{"formula": "Pr₃NbO₄I₆", "sg": "P6₃/m", "case": "(101̄0)-oriented surface", "xc": "band alignment in G0W0 (on r2SCAN's bands)", "remark": "4f levels left out", "quasiparticle ionisation energy (IE) from G_0W_0 [eV]": 7.52, "G0W0 electron affinity of the most stable surface [eV]": 4.62}
{"formula": "Cs₂ZnTe₂", "sg": "Ibam", "case": "(010)-oriented surface", "xc": "band alignment in G0W0 (on r2SCAN's bands)", "quasiparticle ionisation energy (IE) from G_0W_0 [eV]": 4.56, "G0W0 electron affinity of the most stable surface [eV]": 0.90}
{"formula": "Sr₂ZrO₄", "sg": "Pbam", "case": "(111)-oriented surface, atoms: as cut", "xc": "G0W0@r2SCAN, with the vacuum from r2SCAN", "quasiparticle ionisation energy (IE) from G_0W_0 [eV]": 6.96, "electron affinity from one-shot GW [eV]": 1.22}
{"formula": "Ca3SnSe4", "sg": "P4/mmm", "case": "(001) surface", "xc": "band alignment in G0W0 (on r2SCAN's bands)", "remark": "from the mean of two faces 1.2 eV apart; about 0.5 eV less on a face of like energy", "quasiparticle ionisation energy (IE) from G_0W_0 [eV]": 4.46, "G0W0 electron affinity of the most stable surface [eV]": 3.54}
{"formula": "ordered Cd₀.₂₅Zn₀.₇₅Se", "sg": "I4̄2m", "case": "(110)-oriented surface", "xc": "band alignment in G0W0 (on r2SCAN's bands)", "quasiparticle ionisation energy (IE) from G_0W_0 [eV]": 6.85, "G0W0 electron affinity of the most stable surface [eV]": 4.44}
{"formula": "CsTbZnSe₃", "sg": "Cmcm", "case": "(100)-oriented surface, atoms: as cut", "xc": "band alignment in G0W0 (on r2SCAN's bands)", "remark": "4f levels left out", "quasiparticle ionisation energy (IE) from G_0W_0 [eV]": 5.82, "electron affinity from one-shot GW [eV]": 2.03}
{"formula": "ordered Ga₁.₇₅Al₀.₂₅O₃", "sg": "P1̄", "case": "(110)-oriented surface", "xc": "band alignment in G0W0 (on r2SCAN's bands)", "quasiparticle ionisation energy (IE) from G_0W_0 [eV]": 8.71, "G0W0 electron affinity of the most stable surface [eV]": 3.47}
{"formula": "wolframite InTaO₄", "case": "(010)-oriented surface", "xc": "band alignment in G0W0 (on r2SCAN's bands)", "quasiparticle ionisation energy (IE) from G_0W_0 [eV]": 8.38, "electron affinity from one-shot GW [eV]": 2.64, "height of the G0W0 conduction band minimum above the proton reduction level at pH 7 [eV]": 1.39, "E(O2/H2O) − E_VBM (G0W0, pH 7) [eV]": 3.13, "min(HER margin, OER margin) at pH = 7 (G0W0, lowest-energy facet) [eV]": 1.39}
{"formula": "PbGeS₂", "sg": "P2₁/m", "case": "(001)-oriented surface", "xc": "band alignment in G0W0 (on r2SCAN's bands)", "remark": "about 1.3 eV more on a face of like energy", "quasiparticle ionisation energy (IE) from G_0W_0 [eV]": 4.72, "electron affinity from one-shot GW [eV]": 3.05}
{"formula": "PbZrO4", "sg": "Cmmm", "case": "(100) surface", "xc": "band alignment in G0W0 (on r2SCAN's bands)", "quasiparticle ionisation energy (IE) from G_0W_0 [eV]": 8.53, "G0W0 electron affinity of the most stable surface [eV]": 5.90}
{"formula": "Ba₂CaTi₃O₉", "sg": "P4/mmm", "case": "(001)-oriented surface", "xc": "band alignment in G0W0 (on r2SCAN's bands)", "remark": "from the mean of two faces 3.3 eV apart; about 1.8 eV more on a face of like energy; the crystal distorts in a learned potential", "quasiparticle ionisation energy (IE) from G_0W_0 [eV]": 5.39, "G0W0 electron affinity of the most stable surface [eV]": 1.89}
{"formula": "TlAsO2", "sg": "Cc", "case": "(010) surface", "xc": "band alignment in G0W0 (on r2SCAN's bands)", "remark": "a learned potential puts a cut that couldn't be used 0.06 J/m² lower", "quasiparticle ionisation energy (IE) from G_0W_0 [eV]": 6.55, "electron affinity from one-shot GW [eV]": 2.77, "G0W0 hole injection barrier from GaAs at the lowest-energy surface [eV]": 0.81, "G0W0 barrier min(Φ_e, Φ_h) for injection from GaAs [eV]": 0.81, "E_CBM − E_CBM(GaAs) for the most stable facet in G₀W₀ [eV]": 1.39}
{"formula": "Ag₂BeSiS₄", "sg": "I4̄", "case": "(112)-oriented surface", "xc": "band alignment in G0W0 (on r2SCAN's bands)", "remark": "from the mean of two faces 0.5 eV apart; a learned potential puts a cut that couldn't be used 0.10 J/m² lower", "quasiparticle ionisation energy (IE) from G_0W_0 [eV]": 7.23, "electron affinity from one-shot GW [eV]": 3.62}
{"formula": "K₂WO₄", "sg": "C2/m", "case": "(001)-oriented surface", "xc": "band alignment in G0W0 (on r2SCAN's bands)", "remark": "about 2.0 eV less on a face of like energy", "quasiparticle ionisation energy (IE) from G_0W_0 [eV]": 8.56, "electron affinity from one-shot GW [eV]": 1.19, "E(O2/H2O) − E_VBM (G0W0, pH 7) [eV]": 3.31}
{"formula": "LaWBO₆", "sg": "P2₁", "case": "(100)-oriented surface, atoms: as cut", "xc": "band alignment in G0W0 (on r2SCAN's bands)", "quasiparticle ionisation energy (IE) from G_0W_0 [eV]": 9.44, "electron affinity from one-shot GW [eV]": 3.13}
{"formula": "Ag₂SnTe₂Se", "sg": "Cmc2₁", "case": "(100)-oriented surface", "xc": "band alignment in G0W0 (on r2SCAN's bands)", "quasiparticle ionisation energy (IE) from G_0W_0 [eV]": 5.58, "G0W0 electron affinity of the most stable surface [eV]": 5.21}
{"formula": "Ge₂P₂S₆", "sg": "R3̄", "case": "(0001)-oriented surface", "xc": "band alignment in G0W0 (on r2SCAN's bands)", "quasiparticle ionisation energy (IE) from G_0W_0 [eV]": 6.52, "G0W0 electron affinity of the most stable surface [eV]": 4.27}
{"formula": "ordered InSb₀.₅P₀.₅", "sg": "I4̄2d", "case": "(110)-oriented surface", "xc": "band alignment in G0W0 (on r2SCAN's bands)", "quasiparticle ionisation energy (IE) from G_0W_0 [eV]": 5.50, "G0W0 electron affinity of the most stable surface [eV]": 4.78}
{"formula": "Ba₅Nb₄O₁₅", "sg": "P3̄m1", "case": "(0001)-oriented surface, atoms: as cut", "xc": "band alignment in G0W0 (on r2SCAN's bands)", "quasiparticle ionisation energy (IE) from G_0W_0 [eV]": 5.12, "electron affinity from one-shot GW [eV]": 0.61}
{"formula": "double perovskite Sr₂MgWO₆", "sg": "I4/m", "case": "(110)-oriented surface", "xc": "band alignment in G0W0 (on r2SCAN's bands)", "remark": "from the mean of two faces 1.6 eV apart", "quasiparticle ionisation energy (IE) from G_0W_0 [eV]": 6.84, "electron affinity from one-shot GW [eV]": 1.75}
{"formula": "Al2SbP", "sg": "I-42d", "case": "(110) surface", "xc": "band alignment in G0W0 (on r2SCAN's bands)", "quasiparticle ionisation energy (IE) from G_0W_0 [eV]": 6.10, "electron affinity from one-shot GW [eV]": 4.04, "height of the G0W0 conduction band minimum above the proton reduction level at pH 7 [eV]": -0.01, "E(O2/H2O) − E_VBM (G0W0, pH 7) [eV]": 0.85, "min(HER margin, OER margin) at pH = 7 (G0W0, lowest-energy facet) [eV]": -0.01}
{"formula": "ZrSnO₄", "sg": "Cmmm", "case": "(100)-oriented surface", "xc": "band alignment in G0W0 (on r2SCAN's bands)", "quasiparticle ionisation energy (IE) from G_0W_0 [eV]": 8.92, "G0W0 electron affinity of the most stable surface [eV]": 4.51}
{"formula": "Ga₂SiTe", "sg": "I4̄2d", "case": "(110)-oriented surface", "xc": "band alignment in G0W0 (on r2SCAN's bands)", "quasiparticle ionisation energy (IE) from G_0W_0 [eV]": 5.52, "G0W0 electron affinity of the most stable surface [eV]": 3.96}
{"formula": "gamma-CsPbI₃", "case": "(101)-oriented surface", "xc": "G0W0@r2SCAN, with the vacuum from r2SCAN", "quasiparticle ionisation energy (IE) from G_0W_0 [eV]": 7.16, "electron affinity from one-shot GW [eV]": 3.10, "measured": "CsPbI3 (orthorhombic perovskite, Pnma): ionisation energy = 6.25 eV (film, UPS with fitted band onset)"}
{"formula": "chalcopyrite MgSnAs₂", "sg": "I4̄2d", "case": "(110)-oriented surface, atoms: as cut", "xc": "band alignment in G0W0 (on r2SCAN's bands)", "quasiparticle ionisation energy (IE) from G_0W_0 [eV]": 5.59, "electron affinity from one-shot GW [eV]": 4.10}
{"formula": "Ca₃VN₃", "sg": "Cmcm", "case": "(001)-oriented surface, atoms: as cut", "xc": "G0W0@r2SCAN, with the vacuum from r2SCAN", "quasiparticle ionisation energy (IE) from G_0W_0 [eV]": 3.73, "electron affinity from one-shot GW [eV]": 2.06}
{"formula": "BaPo", "sg": "Fm-3m", "case": "(100) surface", "xc": "G0W0@r2SCAN, with the vacuum from r2SCAN", "quasiparticle ionisation energy (IE) from G_0W_0 [eV]": 5.30, "electron affinity from one-shot GW [eV]": 2.55}
{"formula": "BeInAlTe4", "sg": "I-4", "case": "(102) surface, against: ZnTe", "xc": "band alignment in G0W0 (on r2SCAN's bands)", "quasiparticle ionisation energy (IE) from G_0W_0 [eV]": 6.49, "electron affinity from one-shot GW [eV]": 4.37, "G₀W₀ CBO vs. ZnTe [eV]": -0.83, "E_v(ZnTe) − E_v at the G0W0 level [eV]": 0.30, "G0W0 barrier min(Φ_e, Φ_h) for injection from ZnTe [eV]": -0.83}
{"formula": "SrAu₂O₄", "sg": "I4₁/a", "case": "(121)-oriented surface", "xc": "band alignment in G0W0 (on r2SCAN's bands)", "remark": "about 0.4 eV more on a face of like energy", "quasiparticle ionisation energy (IE) from G_0W_0 [eV]": 7.06, "G0W0 electron affinity of the most stable surface [eV]": 3.71}
{"formula": "orthorhombic TlI", "case": "(010)-oriented surface", "xc": "band alignment in G0W0 (on r2SCAN's bands)", "remark": "about 0.3 eV more on a face of like energy", "quasiparticle ionisation energy (IE) from G_0W_0 [eV]": 6.23, "G0W0 electron affinity of the most stable surface [eV]": 2.98, "measured": "TlI (Cmcm): ionisation energy = 5.6 eV (p-type), electron affinity = 3 eV"}
{"formula": "BaTe₂", "sg": "I4/mcm", "case": "(112)-oriented surface", "xc": "band alignment in G0W0 (on r2SCAN's bands)", "quasiparticle ionisation energy (IE) from G_0W_0 [eV]": 4.78, "electron affinity from one-shot GW [eV]": 3.22, "G0W0 hole injection barrier from CdTe at the lowest-energy surface [eV]": -1.51, "G0W0 barrier min(Φ_e, Φ_h) for injection from CdTe [eV]": -1.51, "E_CBM − E_CBM(CdTe) for the most stable facet in G₀W₀ [eV]": 1.27}
{"formula": "Sc3AlO6", "sg": "R-3", "case": "(21-34) surface", "xc": "G0W0@r2SCAN, with the vacuum from r2SCAN", "quasiparticle ionisation energy (IE) from G_0W_0 [eV]": 7.57, "electron affinity from one-shot GW [eV]": 0.30}